Computed values

Cs3SbS4 [Pnma] was studied in r2SCAN with spin–orbit coupling, where its r2SCAN gap with the coupling equals 2.72 eV.
K3Sc3HfS8 [R-3m] was studied in r2SCAN with spin–orbit coupling, where its r2SCAN gap with the coupling equals 1.88 eV.
Within r2SCAN with spin–orbit coupling, Al2CaS4 [Cccm] is found to have a r2SCAN gap with the coupling of 4.11 eV. When Al2CaS4 (Fddd) is measured, the band gap is 4.63 eV (single crystal, 300 K, optical energy gap).
Within r2SCAN with spin–orbit coupling, C12H13B2N [P-1] is found to have a r2SCAN gap with the coupling of 2.76 eV.
Within r2SCAN with spin–orbit coupling, YBi2S4Cl [C2/m] is found to have a r2SCAN gap with the coupling of 1.56 eV.
Within r2SCAN with spin–orbit coupling, F8PdZn2 [C2/m] is found to have a r2SCAN gap with the coupling of 2.04 eV.
Within r2SCAN with spin–orbit coupling, SrB2O4 [Cccm] is found to have a r2SCAN gap with the coupling of 5.59 eV.
Within r2SCAN with spin–orbit coupling, Cs2F12Rh3Tl [R-3m] is found to have a r2SCAN gap with the coupling of 1.23 eV.